| Crystal | Space group | Theory | Result | observed |
|---|---|---|---|---|
| ordered Cd0.25Hg0.25Zn0.5Te0.5Se0.5 | P2, No. 3 | PBE0 | shear modulus (Hill average) 20.10 GPa; Young's modulus (Hill average) 53.10 GPa; highest zone-centre vibration of the computed cell 187.5 cm⁻¹; energy of mixing from CdHgZn2Se4 and CdHgZn2Te4 in the P-42m structure 17.26 meV/atom; Poisson's ratio (Hill average) 0.321; longitudinal speed of sound in a polycrystal 3.520 km/s | - |
| La4Pt2Cu5Ag | Fmm2, No. 42 | PET-OMat-S (machine-learned potential) | shear modulus (Hill average) 16.27 GPa; Young's modulus (Hill average) 45.46 GPa; highest zone-centre vibration of the computed cell 200.9 cm⁻¹; Poisson's ratio (Hill average) 0.397; longitudinal speed of sound in a polycrystal 3.317 km/s; transverse speed of sound in a polycrystal 1.372 km/s | - |
| ordered Ga0.6Al0.4P0.8Sb0.2 | R3m, No. 160 | PET-OMAD-S (machine-learned potential) | shear modulus (Hill average) 36.84 GPa; Young's modulus (Hill average) 94.43 GPa; elastic constant C11 125.7 GPa; elastic constant C12 49.27 GPa; elastic constant C13 39.15 GPa; elastic constant C33 142.7 GPa | - |
| MoW2N6 | C222, No. 21 | DFT (PBEsol) | shear modulus (Hill average) 22.11 GPa; Young's modulus (Hill average) 61.95 GPa; highest zone-centre vibration of the computed cell 1172 cm⁻¹; energy of mixing from WN2 and MoN2 in the P6422 structure 2.630 meV/atom; Poisson's ratio (Hill average) 0.401; longitudinal speed of sound in a polycrystal 5.233 km/s | - |
| Ge3Si2C | I-4m2, No. 119 | PET-OMAD-S (machine-learned potential) | shear modulus (Hill average) 55.04 GPa; Young's modulus (Hill average) 138.9 GPa; elastic constant C11 174.3 GPa; elastic constant C12 45.65 GPa; elastic constant C13 69.72 GPa; elastic constant C33 157.5 GPa | - |
| LiYSTe | P3m1 | MACE-MPA-0 (machine-learned potential) | shear modulus (Hill average) 17.40 GPa; Young's modulus (Hill average) 45.10 GPa; elastic constant C11 76.94 GPa; elastic constant C12 24.82 GPa; elastic constant C13 19.96 GPa; elastic constant C33 53.77 GPa | - |
| SnGe2O6 | P-31m, No. 162 | DFT-LDA | shear modulus (Hill average) 113.8 GPa; Young's modulus (Hill average) 290.2 GPa; elastic constant C11 390.7 GPa; elastic constant C12 160.8 GPa; elastic constant C13 141.6 GPa | - |
| CaBe2P2 | P-3m1, No. 164 | DFT (r2SCAN) | shear modulus (Hill average) 65.46 GPa; Young's modulus (Hill average) 156.5 GPa; elastic constant C11 185.2 GPa; elastic constant C12 32.64 GPa; elastic constant C13 37.86 GPa | - |
| CsNaMg2Bi2 | P4mm | PET-OMat-S (machine-learned potential) | shear modulus (Hill average) 7.26 GPa; Young's modulus (Hill average) 18.13 GPa; elastic constant C11 39.47 GPa; elastic constant C12 3.20 GPa; elastic constant C13 5.25 GPa; elastic constant C33 13.49 GPa | - |
| Zr3ZnAl2 | P4/mmm, No. 123 | PET-MAD-S 1.6 (machine-learned potential) | shear modulus (Hill average) 51.41 GPa; Young's modulus (Hill average) 132.6 GPa; elastic constant C11 154.5 GPa; elastic constant C12 80.64 GPa; elastic constant C13 77.84 GPa; elastic constant C33 161.4 GPa | - |
| BeHgPb2As4 | I-42m | PET-MAD-S 1.6 (machine-learned potential) | shear modulus (Hill average) 27.51 GPa; Young's modulus (Hill average) 70.61 GPa; elastic constant C11 82.22 GPa; elastic constant C12 43.08 GPa; elastic constant C13 41.23 GPa; elastic constant C33 74.42 GPa | - |
| RuAgCu2 | Pmm2, No. 25 | PET-OMAD-S (machine-learned potential) | shear modulus (Hill average) 54.09 GPa; Young's modulus (Hill average) 147.2 GPa; Poisson's ratio (Hill average) 0.360; longitudinal speed of sound in a polycrystal 4.867 km/s; transverse speed of sound in a polycrystal 2.274 km/s; elastic Debye temperature 321.4 K | - |
| changchengite (IrBiS) | - | DFT (r2SCAN) | shear modulus (Hill average) 81.82 GPa; Young's modulus (Hill average) 204.9 GPa; elastic constant C11 273.2 GPa; elastic constant C12 69.81 GPa; elastic constant C44 70.71 GPa | - |
| ScCu2AlO4 | P-3m1 | PET-OMat-S (machine-learned potential) | shear modulus (Hill average) 48.02 GPa; Young's modulus (Hill average) 129.8 GPa; elastic constant C11 210.2 GPa; elastic constant C12 74.13 GPa; elastic constant C13 95.60 GPa; elastic constant C33 435.1 GPa | - |
| inverse perovskite La3InO | - | SevenNet-l3i5 (machine-learned potential) | shear modulus (Hill average) 17.67 GPa; Young's modulus (Hill average) 48.53 GPa; elastic constant C11 89.07 GPa; elastic constant C12 50.97 GPa; elastic constant C44 16.81 GPa; Poisson's ratio (Hill average) 0.373 | - |
| CaN2Cl2 | C2/m, No. 12 | vdW-DF-cx | shear modulus (Hill average) 5.04 GPa; Young's modulus (Hill average) 12.99 GPa; Poisson's ratio (Hill average) 0.288 | - |
| LuAuSTe | R-3m | rVV10 | shear modulus (Hill average) 7.06 GPa; Young's modulus (Hill average) 20.14 GPa; elastic constant C11 74.80 GPa; elastic constant C12 63.14 GPa; elastic constant C13 25.57 GPa; elastic constant C33 52.98 GPa | - |
| K3LaY2Te6 | C2/m | PET-OMAD-S (machine-learned potential) | shear modulus (Hill average) 15.03 GPa; Young's modulus (Hill average) 38.15 GPa; highest zone-centre vibration of the computed cell 163.9 cm⁻¹; energy of mixing from KLaTe2 and KYTe2 in the R-3m structure 1.333 meV/atom; Poisson's ratio (Hill average) 0.270; longitudinal speed of sound in a polycrystal 3.186 km/s | - |
| ordered Cs0.5Rb0.5AuClF2 | Cm, No. 8 | DFT (PBEsol) | shear modulus (Hill average) 3.42 GPa; Young's modulus (Hill average) 9.21 GPa; highest zone-centre vibration of the computed cell 581.6 cm⁻¹; energy of mixing from CsAuClF2 and RbAuClF2 in the C2/m structure 0.851 meV/atom; Poisson's ratio (Hill average) 0.344; longitudinal speed of sound in a polycrystal 1.714 km/s | - |
| cubic SnO2 | Pa-3, No. 205 | DFT (r2SCAN) | shear modulus (Hill average) 117.8 GPa; Young's modulus (Hill average) 301.7 GPa; elastic constant C11 377.2 GPa; elastic constant C12 155.6 GPa; elastic constant C44 122.7 GPa | SnO2 (P42/mnm): shear modulus 98 GPa (polycrystal, ultrasonic), Young's modulus 263 GPa (298 K) |
| La2Co2AlSi | P4mm, No. 99 | MACE-MPA-0 (machine-learned potential) | shear modulus (Hill average) 24.32 GPa; Young's modulus (Hill average) 60.60 GPa; elastic constant C11 106.2 GPa; elastic constant C12 33.19 GPa; elastic constant C13 20.68 GPa; elastic constant C33 40.49 GPa | - |
| WTiSiC3 | P3m1, No. 156 | MACE-MPA-0 (machine-learned potential) | shear modulus (Hill average) 61.03 GPa; Young's modulus (Hill average) 164.5 GPa; elastic constant C11 283.3 GPa; elastic constant C12 122.3 GPa; elastic constant C13 119.9 GPa; elastic constant C33 332.3 GPa | - |
| Ru3Zn2Si | Cmmm, No. 65 | SevenNet-l3i5 (machine-learned potential) | shear modulus (Hill average) 52.66 GPa; Young's modulus (Hill average) 145.0 GPa; Poisson's ratio (Hill average) 0.377; longitudinal speed of sound in a polycrystal 5.335 km/s; transverse speed of sound in a polycrystal 2.373 km/s; elastic Debye temperature 333.4 K | - |
| Rb2K2OBr2 | I4/mmm, No. 139 | MACE-MPA-0 (machine-learned potential) | shear modulus (Hill average) 7.56 GPa; Young's modulus (Hill average) 19.34 GPa; elastic constant C11 25.72 GPa; elastic constant C12 7.48 GPa; elastic constant C13 8.42 GPa; elastic constant C33 31.95 GPa | - |
| Zr2AuZn | P4/mmm, No. 123 | PET-OMat-S (machine-learned potential) | shear modulus (Hill average) 34.92 GPa; Young's modulus (Hill average) 94.92 GPa; elastic constant C11 129.3 GPa; elastic constant C12 97.44 GPa; elastic constant C13 103.2 GPa; elastic constant C33 150.0 GPa | - |
| HfPtZn | P-62m, No. 189 | PET-OMat-S (machine-learned potential) | shear modulus (Hill average) 55.86 GPa; Young's modulus (Hill average) 149.3 GPa; elastic constant C11 234.6 GPa; elastic constant C12 132.7 GPa; elastic constant C13 116.8 GPa; elastic constant C33 183.0 GPa | - |
| LaInSe2 | Pmn2_1, No. 31 | PET-OMat-S (machine-learned potential) | shear modulus (Hill average) 25.05 GPa; Young's modulus (Hill average) 63.68 GPa; Poisson's ratio (Hill average) 0.271; longitudinal speed of sound in a polycrystal 3.573 km/s; transverse speed of sound in a polycrystal 2.003 km/s; elastic Debye temperature 220.2 K | - |
| Ti2TaAl5 | Pmm2, No. 25 | MACE-MPA-0 (machine-learned potential) | shear modulus (Hill average) 74.41 GPa; Young's modulus (Hill average) 189.6 GPa; Poisson's ratio (Hill average) 0.274; longitudinal speed of sound in a polycrystal 6.695 km/s; transverse speed of sound in a polycrystal 3.737 km/s; elastic Debye temperature 491.2 K | - |
| K2H2Te | C2/c | DFT (PBEsol) | shear modulus (Hill average) 5.26 GPa; Young's modulus (Hill average) 14.11 GPa; Poisson's ratio (Hill average) 0.343; longitudinal speed of sound in a polycrystal 2.885 km/s; transverse speed of sound in a polycrystal 1.410 km/s | - |
| LaCu3 | R-3m, No. 166 | PET-OMat-S (machine-learned potential) | shear modulus (Hill average) 22.24 GPa; Young's modulus (Hill average) 60.63 GPa; elastic constant C11 129.9 GPa; elastic constant C12 67.25 GPa; elastic constant C13 49.58 GPa; elastic constant C33 90.55 GPa | - |
| Ba2Ge | Fm-3m, No. 225 | PET-OMAD-S (machine-learned potential) | shear modulus (Hill average) 13.58 GPa; Young's modulus (Hill average) 33.78 GPa; elastic constant C11 52.32 GPa; elastic constant C12 6.78 GPa; elastic constant C44 9.48 GPa; Poisson's ratio (Hill average) 0.244 | - |
| AlMoPt6 | P4/mmm, No. 123 | EAM (force field) | shear modulus (Hill average) 53.89 GPa; Young's modulus (Hill average) 150.2 GPa; elastic constant C11 281.1 GPa; elastic constant C12 208.8 GPa; elastic constant C13 213.4 GPa; elastic constant C33 290.1 GPa | - |